Simulation summary

SnSi5C6 (C222) by PBEsol => calculated minimum direct band gap 1.440 eV
calcium iodide (R$\bar{3}$m) by M05 => calculated minimum direct band gap 6.327 eV
SnPtS$_4$ (P3m1), superlattice, 1/1 stacking by rev-vdW-DF2 => enthalpy of formation -0.48 eV atom⁻¹
CdAl2S4 (P-42m) by HSE03 => volume 22.7 Å3/atom; vs expt.: CdAl2S4 (I-4): volume 22.82 Å³/atom (diffraction)
Mg$_2$GaSn (I4/mmm) by PBEsol => bulk elastic modulus 49 GPa
In$_4$NAs$_3$ (R3m) by r2SCAN => cell length a 4.128 Å, c-axis lattice parameter 40.74 Å, calculated density 5.783 g cm⁻³, average nearest-neighbour interatomic distance 2.462 Å, shortest As–neighbor distance in the first coordination shell 2.581 Å, distance from As to its farthest first-shell neighbor 2.642 Å
C$_2$Cl$_4$S$_2$ (P2$_1$/c), pressurized to 1.5 GPa by HSE06+D3(BJ) => calculated minimum direct band gap 4.208 eV
La2AuSb (P4/mmm) by PBEsol => volume 27.5 Å3/atom
InGa3N4 (Pmm2) by HSE06 => calculated minimum direct band gap 2.063 eV; vs expt.: In0.25Ga0.75N (alloy, wurtzite, P63mc): band gap 2.71 eV (film, spectroscopic ellipsometry)
Co2FeAl (Fm-3m) by PBEsol => net spin moment 1.23 Bohr magnetons per atom; vs expt.: saturation moment per atom 1.3 μB (Heusler)
LaCuGe$_2$Si (I4mm) by MS0 => average DOS within approximately ±0.2 eV of the Fermi level 0.329 states/eV per atom
Cs$_2$HOCl (P2$_1$/m) by LDA (remark: doubtful) => hole effective mass (harmonic mean over directions) 3.641 m_e